Calculated properties

1. Ba2TiSnO6 in Fm-3m: HSE volume 13.3 A^3/atom
2. pyroxmangite (MnSiO3) in P-1: r2SCAN+U volume 11.6 A^3/atom; vs experimental value: volume = 11.60 Å³/atom (diffraction)
3. Sc2Sr2Ge2O in I4/mmm, No. 139: r²SCAN volume 22.6 A^3/atom
4. SrSb2 in C2/m, No. 12: r2SCAN+rVV10 volume 33.8 A^3/atom
5. cubic GeTe: r²SCAN volume 26.9 A^3/atom; vs experimental value: volume = 27.16 Å³/atom (diffraction)
6. MoSn4Cd3Cu8Te8Se8 in Imm2, No. 44: r2SCANh volume 27.0 A^3/atom
7. delta-GaSe: HSE06+D3 volume 23.6 A^3/atom; vs experimental value: volume = 24.41 Å³/atom (diffraction)
8. Cu4Nd3Ge4 in Immm, No. 71: GGA-PBEsol volume 18.2 A^3/atom
9. Zn2PN3 in Cmc21, No. 36: HSE volume 10.5 A^3/atom
10. Y5Al3 in P63/mcm: r2SCAN+rVV10 volume 27.3 A^3/atom
11. SnBeSb2 in I-42d, No. 122: HSE06+D3 volume 26.5 A^3/atom
12. MoLa3O6 in R-3, No. 148: r2SCAN+U volume 16.5 A^3/atom
13. Cu7Ag16KP8S32 in I-4, No. 82: r2SCANh volume 20.5 A^3/atom
14. alpha-Sn2Pd: r²SCAN volume 21.8 A^3/atom; vs experimental value: volume = 21.37 Å³/atom (diffraction)
15. Sr2CuO3 in Immm: r2SCAN+rVV10 volume 14.3 A^3/atom; vs experimental value: volume = 14.54 Å³/atom (diffraction)
16. TaO in Pm-3m, No. 221, spin-unpolarized: r²SCAN volume 12.4 A^3/atom; vs experimental value: TaO (Fm-3m): volume = 10.50 Å³/atom (diffraction)